Calculated properties

Within PET-OMat-S (machine-learned potential), ZnSnN2 in P3m1 is found to have an atomic volume of 14.1 Å³ per atom. Within LDA, YScAs2 in P4/mmm is found to have an atomic volume of 21.3 Å³ per atom. HfZrTiN3 in P-3m1 (P-3m1 order with 0% unlike pairs) was studied in r²SCAN, where its DOS near E_F (about ±0.4 eV) equals 0.327 states/eV per atom. Au4NiAgSn6 in P3m1 was studied in PET-OMat-S (machine-learned potential), where its ΔE_f equals -0.17 eV atom⁻¹. Within GGA-PBE, Al4Sb3Bi in P-4m2 (remark: doubtful) is found to have a mean high-frequency relative permittivity of 15.14 and a long-wavelength refractive index n_∞ averaged over polarisation directions of 3.892. Within GGA-PBEsol, Al6P5N in P31m (+2.4% biaxial strain in the (0001) plane, other dimensions held) is found to have a strain energy E_s of 14.96 meV/atom and an average in-plane stress (tensile positive) of 5.235 GPa. Within AM05, CoNi3O4 in Cmmm (+1% uniaxial strain along [001]) is found to have a total magnetic moment per atom of 0.85 μB/atom. Within r2SCAN+SOC, HfO2 in P42/nmc is found to have an atomic volume of 11.1 Å³ per atom. Experimentally, HfO2 (P21/c) has a volume of 11.53 Å³/atom (diffraction). Cd3SSe2 in P3m1 was studied in SevenNet-0 (machine-learned potential), where its atomic volume equals 28.7 Å³ per atom. L10 MnGa in P4/mmm was studied in SevenNet-0 (machine-learned potential), where its atomic volume equals 13.5 Å³ per atom. Within r²SCAN, TaNbMoP3 in Amm2 (-1% uniaxial strain along [100]) is found to have a unit-cell edge length a of 6.465 Å, a b lattice parameter of 3.305 Å, a lattice parameter c of 17.23 Å, a mass per unit volume of 8.346 g/cm3, an average distance from each atom to its closest neighbor of 2.487 Å and a minimum first-shell coordination distance d_min of Nb of 2.514 Å. Within GGA-PBE, NaCl-type HfC is found to have a K_0 of 241 GPa. Experimentally, it has a bulk modulus of 241 GPa (298 K).